| Formula | Space group | System | Theory | Remark | Result | lab value |
|---|---|---|---|---|---|---|
| SeS | P1 | -1.5% biaxial strain in the (010) plane | HSE06+D3 | - | volume 28.5 Å³/atom | - |
| Sr4PBiO | I4mm | - | SevenNet-l3i5 (machine-learned potential) | without LO-TO splitting | top optical phonon 320 cm-1 | - |
| VRu2Zn | P4/mmm | - | DFT-HSE06 | - | density of states within about 0.2 eV of the Fermi level 0.439 states/eV per atom; mean Fermi velocity 4.850 10⁵ m/s | - |
| In5AlN5As | P3m1 | - | DFT-PBEsol | - | lowest optical phonon at the zone centre (negative if imaginary) 23.97 cm⁻¹ | - |
| tetragonal GaOS2Sb | P4/nmm, #129 | - | DFT (LDA) | - | density of states within about 0.2 eV of the Fermi level 0.189 states/eV per atom | - |
| tetragonal perovskite O3PbTi | - | +3% biaxial strain in the (100) plane | DFT (LDA) | - | calculated band gap 1.81 eV | - |
| rhombohedral B2Ga3P5 | R3m, #160 | - | PET-OMat-S (machine-learned potential) | - | volume 17.0 Å³/atom | - |
| BaAg2SiSe2Te2 | C2 | - | r2SCAN+D3(BJ)-ATM | - | energy of formation -0.77 eV/atom | - |
| rhombohedral AlGa3P4 | R3m, #160 | -2.4% uniaxial strain along [0001] | DFT-HSE06 | - | calculated smallest direct gap 2.300 eV | - |
| double perovskite Ba2MgO6Te | - | - | DFT (LDA) | - | bulk modulus 137 GPa | - |
| triclinic LiS5Se3 | P1, #1 | - | DFT (LDA) | - | energy of formation -0.27 eV/atom | - |
| tetragonal AgNaSiTe4Zn | I-4, #82 | - | DFT-PBEsol | doubtful | hole mass (harmonic mean over directions) 0.266 m_e | - |
| D019 Mg3Y | - | - | DFT-r2SCAN | - | energy of formation -0.10 eV/atom | - |
| monoclinic MoO4S4W3 | Pm, #6 | -1% uniaxial strain along [100] | rVV10 | - | calculated band gap 0.73 eV | - |
| triclinic Au2CuGa3Sn3Zr3 | P-1, #2 | - | MS-PBEl | - | volume 18.6 Å³/atom | - |
| tetragonal MgS2Zn | P-4m2, #115 | - | DFT-PBEsol | - | calculated smallest direct gap 2.550 eV | - |
| monoclinic Pb5SeTe4 | C2/m, #12 | - | DFT-r2SCAN | - | mean distance from Pb to its 6 nearest neighbours 3.233 Å | - |
| tetragonal Co4Cu2Ni5Pt | I4/mmm, #139 | - | DFT-r2SCAN | - | density of states within about 0.4 eV of the Fermi level 0.795 states/eV per atom; spin polarisation near the Fermi level -64.50 %; highest zone-centre vibration of the computed cell 282.6 cm⁻¹; largest spin moment on one atom 2.031 μB; energy of mixing from Co2Pt3Cu and Co2Ni3Cu in the P4/mmm structure 1.062 meV/atom | - |
| tetragonal Cu2NiPt | P4/mmm, #123 | on the lattice of NiCu2In | DFT-PBEsol | - | net moment 0.06 μB/atom | - |
| TaCu3 | P-6m2 | - | MACE-MPA-0 (machine-learned potential) | without LO-TO splitting | top optical phonon 202 cm-1 | - |
| OsSi2 | P4/mmm | - | DFT (LDA) | - | bulk modulus 209 GPa | - |
| orthorhombic AlGaS2Se2Sr | Ama2, #40 | - | PET-OMat-S (machine-learned potential) | - | volume 26.1 Å³/atom | - |
| tetragonal CdRh10Zn | I4/mmm, #139 | - | DFT-PBEsol | - | longitudinal speed of sound in a polycrystal 5.813 km/s; transverse speed of sound in a polycrystal 3.183 km/s; elastic Debye temperature 439.6 K | - |
| orthorhombic HfIr | Pmma, #51 | - | DFT-r2SCAN | - | density 17.68 g/cm³; mean distance to the nearest neighbour 2.792 Å; lattice constant a 4.650 Å; lattice constant b 3.047 Å; lattice constant c 4.916 Å; mean distance from the Hf site to its 12 nearest neighbours 2.946 Å | - |
| orthorhombic GaLaSiY | Amm2, #38 | - | DFT-HSE06 | without LO-TO splitting | top optical phonon 277 cm-1 | - |
| beta-Ge3N4 | - | - | DFT-PBEsol | without LO-TO splitting | top optical phonon 890 cm-1 | Ge3N4 (Fd-3m): highest zone-centre phonon = 856 cm⁻¹ (powder, Raman spectroscopy) |
| MoAlC | P4/nmm | - | PET-MAD-S 1.6 (machine-learned potential) | - | elastic constant C44 30.16 GPa; Poisson's ratio (Hill average) 0.350; longitudinal speed of sound in a polycrystal 6.714 km/s; transverse speed of sound in a polycrystal 3.224 km/s; elastic Debye temperature 465.8 K | - |
| monoclinic Ag2Au3 | C2/m, #12 | +2.4% biaxial strain in the (001) plane, other dimensions held | DFT (LDA) | - | calculated band gap 0.00 eV | - |
| orthorhombic HgSeSnTe | Pmc2_1, #26 | - | SCAN+rVV10 | - | energy of formation -0.16 eV/atom | - |
| Li2O | P42/mnm | +2% biaxial strain in the (001) plane | DFT-r2SCAN | - | volume 9.7 Å³/atom | unstrained Li2O (Fm-3m): volume = 8.23 Å³/atom (diffraction) |
| MgTlBiCl6 | P312 | -2.4% biaxial strain in the (11-20) plane | PET-OMat-S (machine-learned potential) | - | volume 31.6 Å³/atom | - |
| low-pressure BMg3N3 | - | +0.5% biaxial strain in the (11-20) plane | DFT-r2SCAN | - | volume 12.4 Å³/atom | unstrained BMg3N3 (P63/mmc): volume = 12.46 Å³/atom (diffraction) |